r2SCAN+rVV10 predicts that gamma-GeSe (P63mc) has an atomic volume of 23.7 A^3/atom. When GeSe (Pnma) is measured, the volume is 22.91 Å³/atom (diffraction).
DFT-r2SCAN predicts that CuAsCl (P-3m1, #164) has an atomic volume of 21.4 A^3/atom.
r2SCAN+D4 gives TiOCl2 (Imm2, #44) an atomic volume of 19.7 A^3/atom.
DFT-r2SCAN gives NbO(PO4) (Cc, #9) an atomic volume of 12.9 A^3/atom. When NbO(PO4) (P4/n) is measured, the volume is 11.97 Å³/atom (diffraction).
DFT-r2SCAN gives ScBe (Cmcm, #63) an atomic volume of 16.7 A^3/atom.
vdW-DF-cx predicts that CaSnS2 (I41/amd, #141) has an atomic volume of 23.4 A^3/atom.
DFT-r2SCAN gives TiWOs (P4mm, #99) an atomic volume of 15.1 A^3/atom.
DFT-r2SCAN predicts that Li4TiSiO6 (Cm, #8) has an atomic volume of 10.4 A^3/atom.